DFT results

Task: estimate the HSE06 result for Sn$_2$Ag (P6$_3$/mmc, hexagonal) (at the lattice parameters of AgIn$_2$).
Answer: calculated band gap 0.00 eV

Task: estimate the HSE06 result for Zn$_4$Cu$_2$GeSi (P$\bar{6}$m2, hexagonal) (at the lattice parameters of Rh$_2$Zn$_4$GeSi).
Answer: electronic DOS in a window of about ±0.2 eV centered on the Fermi energy 0.258 states/eV per atom

Q: What does HSE06 give for PtAg2Zn3 (P4/mmm)?
A: The electronic DOS in a window of about ±0.2 eV centered on the Fermi energy is 0.182 states/eV per atom.

Task: estimate the PET-OMAD-S (machine-learned potential) result for NiAs-type SnCu (P63/mmc) (+2.4% biaxial strain in the (10-10) plane).
Answer: energy difference ΔE with respect to the unstrained lattice 7.645 meV atom⁻¹ and average in-plane stress (tensile positive) 2.750 GPa

Task: estimate the PBEsol result for CuTaGe (P6$_3$/mmc, hexagonal).
Answer: ΔH$_f$ -0.07 eV atom⁻¹

Task: estimate the r2SCAN result for AuScOSe (Cmme, orthorhombic).
Answer: atomic volume 17.1 Å^3/atom

Task: estimate the PBEsol result for half-Heusler IrHfAs.
Answer: atomic volume 18.7 Å^3/atom

Q: What does GAM give for InLiTe$_2$ (P$\bar{3}$m1, trigonal)?
A: The calculated lowest direct band-gap energy E$_{dir}$ is 0.637 eV.
Experiment gives InLiTe2 (tetragonal, I-42d) a band gap of 1.5 eV (direct).

Task: estimate the LDA result for La$_4$Ba$_3$O$_9$ (R32, rhombohedral).
Answer: m$_h$* (harmonic average over directions) 2.162 m_e

Q: What does r2SCAN give for wurtzite CdSe (P63mc) (+1% biaxial strain in the (10-10) plane)?
A: The atomic volume is 29.2 Å^3/atom.
When unstrained CdSe (P63mc) is measured, the volume is 28.05 Å³/atom (diffraction).

Q: What does PBEsol give for TiZrBSe (R3m, rhombohedral) (remark: without LO-TO splitting)?
A: The highest optical phonon frequency at Γ is 548 1/cm.

Task: estimate the Stillinger-Weber (force field) result for Cd$_4$S$_2$SeTe (P$\bar{4}$m2, tetragonal).
Answer: atomic volume 27.6 Å^3/atom